DFT results

formula & symmetry & case & method & remark & result & experiment \\
\hline
orthorhombic Sc$_{2}$NiSi$_{4}$ & Ibam & - & DFT-PBEsol & - & density of states within about 0.4 eV of the Fermi level 0.506 states/eV per atom & - \\
yttrium gallium garnet (Y$_{3}$Ga$_{5}$O$_{12}$) & - & - & r2SCANh & - & theoretical band gap 5.22 eV & optical gap = 5.5 eV (295 K, absorption onset) \\
monoclinic Nb$_{3}$SnGe$_{5}$ & C2 & - & SOGGA11 & doubtful: it includes the strain energy of another functional's geometry & formation energy -0.38 eV per atom & - \\
trigonal Hg$_{3}$Cd$_{3}$SSe$_{5}$ & P3m1 & - & PET-OMat-S (machine-learned potential) & - & bulk modulus 44 GPa & - \\
monoclinic C$_{8}$H$_{8}$Br$_{4}$ & P2$_{1}$/c & at 1.5 GPa & HSE06+D3(BJ) & - & theoretical smallest direct gap 4.546 eV; hole mass (harmonic mean over directions) 1.287 m_e & - \\
monoclinic MnPtSi$_{2}$ & P2$_{1}$ & FM state & DFT-PBEsol & - & volume 13.0 Å³ per atom & - \\
rhombohedral Cd$_{6}$S$_{5}$Te & R3 & uniaxial strain ∥ [1-100]: +1%, transverse dimensions constant & DFT-HSE06 & - & theoretical smallest direct gap 1.861 eV; hole mass (harmonic mean over directions) 0.406 m_e; energy relative to the unstrained cell 0.402 meV/atom; uniaxial stress, positive in tension 0.786 GPa & - \\
α-KrF$_{2}$ & I4/mmm & - & HSE06+D3(BJ) & doubtful: it includes the strain energy of another functional's geometry & energy relative to the P42/mnm structure 0.25 meV/atom & - \\
rhombohedral BAl$_{4}$PSb$_{4}$ & R3m & - & DFT-PBEsol & - & density of states within about 0.2 eV of the Fermi level 0.029 states/eV per atom & - \\
monoclinic Ti$_{3}$Te$_{4}$ & C2/m & at 4.5 GPa & rSCAN & - & density of states within about 0.2 eV of the Fermi level 0.709 states/eV per atom & - \\
In2Ga2GeO8 & C2/m & -3% biaxial strain in the (001) plane & DFT-r2SCAN & - & lattice constant a 12.57 Å; lattice constant b 3.058 Å; lattice constant c 9.910 Å; density 6.028 g/cm³; mean distance to the nearest neighbour 1.873 Å; shortest distance from Ga to its first shell of neighbours 1.829 Å & - \\
tetragonal Ta$_{8}$In & I4/mmm & - & DFT-r2SCAN & - & density of states within about 0.2 eV of the Fermi level 0.955 states/eV per atom & - \\
monoclinic As$_{3}$N$_{5}$ & C2/c & - & vdW-DF2 & - & hole mass (harmonic mean over directions) 0.977 m_e & - \\
cubic UV$_{2}$ & Fd-3m & ε_[001] = +4.5%, uniaxial & HISS & - & theoretical band gap 0.00 eV & - \\
orthorhombic MgVO$_{3}$ & Cmcm & biaxial ε$_{∥}$ = +2.4%, (100) plane & DFT-HSE06 & - & hole mass (harmonic mean over directions) 4.988 m_e; largest spin moment on one atom 1.032 μB; energy relative to the unstrained cell 13.29 meV/atom; mean in-plane stress, positive in tension 6.379 GPa & - \\
Hf2SiPTe2 & P-4m2 & - & HSEsol & - & density of states within about 0.2 eV of the Fermi level 0.192 states/eV per atom & - \\
hexagonal Sr$_{3}$MnN$_{3}$ & P6$_{3}$/m & biaxial ε$_{∥}$ = +1%, (0001) plane & MS-PBEl & - & net magnetic moment 0.17 μB per atom & - \\
tetragonal Fe$_{3}$CoMnNi & P4mm & +1.6% (001) biaxial strain, out-of-plane dimension fixed & DFT-PBEsol & doubtful & energy relative to the unstrained cell 6.262 meV/atom & - \\
Mg5ZnSe3Te3 & P3m1 & - & PET-MAD-S 1.6 (machine-learned potential) & - & lowest optical phonon at the zone centre (negative if imaginary) 21.12 cm⁻¹ & - \\
Gd2ScO2 & I4/mmm & - & DFT-PBEsol & - & volume 22.8 Å³ per atom & - \\
rhombohedral NbMoS$_{4}$ & R3m & at 1.5 GPa & rev-vdW-DF2 & - & theoretical band gap 0.00 eV & - \\
Na2Ni2TeO6 & C2/m & - & PBE+U & - & largest spin moment on one atom 1.770 μB & - \\
hexagonal Mo$_{3}$Co$_{2}$Cu$_{3}$ & P-62m & - & DFT-r2SCAN & - & formation energy 0.31 eV per atom & - \\
Cu8Al3 & C2/m & - & DFT (LDA) & - & density of states within about 0.4 eV of the Fermi level 0.269 states/eV per atom & - \\
cubic Sc$_{6}$MnGeN & F-43m & - & DFT-HSE06 & - & density of states within about 0.2 eV of the Fermi level 0.598 states/eV per atom; spin polarisation near the Fermi level -72.79 %; largest spin moment on one atom 4.268 μB & - \\
monoclinic Sc$_{2}$CuC$_{2}$ & C2/m & ε_[001] = -3%, uniaxial & DFT-r2SCAN & - & lattice constant a 10.34 Å; lattice constant b 4.692 Å; lattice constant c 6.375 Å; density 4.327 g/cm³; mean distance to the nearest neighbour 2.032 Å; shortest distance from Sc to its first shell of neighbours 2.181 Å & - \\
PtS & F-43m & - & DFT (LDA) & - & formation energy -0.07 eV per atom & PtS (cooperite (B17), P42/mmc): formation enthalpy = -83.1 kJ/mol (298 K) \\
monoclinic Pb$_{6}$Cd$_{4}$Se$_{4}$TeS$_{5}$ & Pm & - & TPSS & - & theoretical band gap 0.46 eV & - \\
rhombohedral Mn$_{3}$HgS$_{2}$Se$_{2}$ & R3m & - & DFT-r2SCAN & - & volume 25.0 Å³ per atom & - \\
rhombohedral HgZnSSe & R3m & biaxial ε$_{∥}$ = +1.5%, (0001) plane & DFT-PBEsol & without LO-TO splitting & highest zone-center phonon frequency 265 cm⁻¹ & - \\
cubic Cs$_{2}$RbBiF$_{6}$ & Fm-3m & - & DFT-r2SCAN & - & formation energy -2.82 eV per atom & - \\
orthorhombic KNa$_{3}$I$_{4}$ & Cmmm & - & DFT-r2SCAN & - & formation energy -1.65 eV per atom & - \\